First-principles data

GaLu3O6 (#146) / GGA-PBEsol / volume: 12.2 Å³/atom
Co3NiSi8 (C2/m), +1% biaxial strain in the (001) plane / GFN1-xTB (tight binding) / volume: 14.0 Å³/atom
GeIrPtSi (#6) / PET-OMAD-S (machine-learned potential) / volume: 15.1 Å³/atom
zinc-blende SiGe (F-43m), -1.5% biaxial strain in the (001) plane / GGA-PBEsol / volume: 20.8 Å³/atom
chalcopyrite ZnSnAs2 (I-42d) / PET-OMAD-S (machine-learned potential) / volume: 25.1 Å³/atom; vs experimental value: volume = 25.04 Å³/atom (diffraction)
N8Si3Zr3 (#5), pressurized to 12 GPa / PET-OMAD-S+D3(BJ) (machine-learned potential) / volume: 10.7 Å³/atom
F6LiSb (#148) / PET-OMat-S (machine-learned potential) / volume: 14.3 Å³/atom
Mo3S8W (#63) / GFN1-xTB (tight binding) (remark: doubtful: it relaxed to a cell whose proportions differ from the given one's by over 8%) / volume: 17.6 Å³/atom
FeB-type NiY (#62) / r²SCAN / volume: 20.1 Å³/atom; vs experimental value: volume = 20.34 Å³/atom (diffraction)
BiHg2I (#160) / PET-MAD-S 1.6 (machine-learned potential) / volume: 40.1 Å³/atom
CsI3Pb (#140), [100] axis strained uniaxially by +3.6% / SevenNet-l3i5 (machine-learned potential) / volume: 51.3 Å³/atom; vs experimental value: unstrained CsI3Pb (Pnma): volume = 44.51 Å³/atom (295 K, diffraction)
H2TaNbO6 (R-3) / MACE-MPA-0 (machine-learned potential) / volume: 9.3 Å³/atom
Ru2Si2Y (#139) / r²SCAN / volume: 16.6 Å³/atom
8H-SZn (#186), ε_biax = -1% in the (10-10) plane / Stillinger-Weber (force field) / volume: 19.6 Å³/atom; vs experimental value: unstrained SZn (8-layer polytype, P63mc): volume = 19.71 Å³/atom (diffraction)
GeSn (#44), ε_biax = -1.2% in the (100) plane / GGA-PBEsol / volume: 28.2 Å³/atom
AlLuO5Zr (#38), pressurized to 6 GPa / GGA-PBEsol / volume: 12.6 Å³/atom
BrF3 (Cmc21), +2% uniaxial strain along [001] / PET-OMat-S+D3(BJ) (machine-learned potential) (remark: doubtful: it relaxed to a cell whose proportions differ from the given one's by over 8%) / volume: 16.7 Å³/atom; vs experimental value: unstrained BrF3 (Cmc21): volume = 16.07 Å³/atom (diffraction)
Al3Co3Ti2 (#115), ε_biax = +1.5% in the (001) plane / PET-OMat-S (machine-learned potential) / volume: 13.5 Å³/atom
3R-S2W / GFN1-xTB (tight binding) / volume: 16.9 Å³/atom; vs experimental value: volume = 17.74 Å³/atom (diffraction)
Al2GaIn2N5 (#160) / GGA-PBEsol / volume: 12.6 Å³/atom
AlAsBN (#160), ε_biax = -2.25% in the (0001) plane / GGA-PBE / volume: 12.2 Å³/atom
CuAu-ordered GaInSb2 / GGA-PBEsol / volume: 31.5 Å³/atom
Ba2O6SnTi (#123) / PET-OMat-S (machine-learned potential) / volume: 13.9 Å³/atom
CHf2N2Zr (#164), [0001] axis strained uniaxially by +3% / PET-OMat-S (machine-learned potential) / volume: 12.3 Å³/atom
GePbSe3 (#156), ε_biax = +1.5% in the (0001) plane / rVV10 / volume: 26.5 Å³/atom
Al2B2N3Sb (Amm2), at 8 GPa / PET-MAD-S 1.6 (machine-learned potential) (remark: doubtful: it relaxed to a cell whose proportions differ from the given one's by over 8%) / volume: 12.9 Å³/atom
LuO8ScTa2 (#3) / GGA-PBEsol / volume: 11.9 Å³/atom
Co2Ni3Si10 (R-3m), +0.5% uniaxial strain along [0001] / LDA / volume: 12.5 Å³/atom
1T-HfSe2 (#164) / PBE+D3(BJ) / volume: 24.2 Å³/atom
Sb2SrZn2 (#115) / GGA-PBE / volume: 27.8 Å³/atom; vs experimental value: Sb2SrZn2 (P-3m1): volume = 27.06 Å³/atom (diffraction)
AsTe (#194), starting from the NiAs-type structure / GGA-PBEsol / volume: 25.0 Å³/atom
Ga2In3P5 (#119), [100] axis strained uniaxially by -1.2% / LDA / volume: 22.8 Å³/atom